Computed values

Ti3InB4 (titanium indium boride) [Pmmm] by vdW-DF-cx (remark: doubtful: it includes the strain energy of another functional's geometry) => energy of formation -0.81 eV per atom
K2Bi2O5 (potassium bismuth oxide) [P1] by DFT-LDA (remark: doubtful: it includes the strain energy of another functional's geometry) => energy of formation -1.51 eV per atom
Sr2Bi2O7 [Imma], +0.5% biaxial strain in the (010) plane by M08-SO => calculated band gap 4.04 eV
inverse Heusler Ti2CoAl by TASK (remark: doubtful) => net moment 0.51 μB per atom
MgZnGa [F-43m] by GAM => energy of formation 0.28 eV per atom
Pb3Hg2Se2Te3 [R3m] by BLYP (remark: doubtful: it includes the strain energy of another functional's geometry) => energy of formation -0.40 eV per atom
SnBeSe2 (tin beryllium selenide) [P6_3mc] by r2SCAN+rVV10 => energy of formation -0.55 eV per atom
YTeF [C2/m] by HSE06 hybrid DFT => volume 24.4 Å³ per atom
chalcopyrite-type zinc tin diphosphide, +2% equibiaxial strain in (001) by DFT (PBEsol) => lattice constant a 5.736 Å, lattice constant c 11.06 Å, density 4.493 g/cm³, mean distance to the nearest neighbour 2.419 Å, shortest distance from Sn to its first shell of neighbours 2.531 Å, longest distance from Sn to its first shell of neighbours 2.531 Å [expt.: unstrained ZnSnP2 (I-42d): a = 5.65, c = 11.3 Å; unstrained ZnSnP2 (chalcopyrite, I-42d): density 4.52 g/cm³ (298 K, X-ray)]
NaGeN [P6_3mc] by r2SCAN meta-GGA => energy of formation -0.27 eV per atom
LaAu4Sb (lanthanum gold antimonide) [F-43m] by r2SCAN meta-GGA => lowest optical phonon at the zone centre (negative if imaginary) 37.80 cm⁻¹
In4AlSb5 (indium aluminum antimonide) [Imm2] by BEEF-vdW => volume 35.9 Å³ per atom
intermetallic TiHfNiAu [P4mm] by r2SCAN-L => volume 16.5 Å³ per atom
CaLaZnSbO6 [Cm] by DFT (PBEsol) => elastic Debye temperature 406.9 K
B4N3As [P3m1], (0001)-plane biaxial strain: +2.4%, cell clamped out of plane by HSE06 hybrid DFT => calculated band gap 0.00 eV
ZnSiN2 [R-3m], at 2 GPa by PET-OMat-S+D3(BJ) (machine-learned potential) => mean lattice thermal conductivity at 300 K 14.13 W/(m K), lattice thermal conductivity across the c axis at 300 K 16.97 W/(m K), lattice thermal conductivity along the c axis at 300 K 8.448 W/(m K), mean lattice thermal conductivity at 300 K with a single isotope of each element 14.57 W/(m K)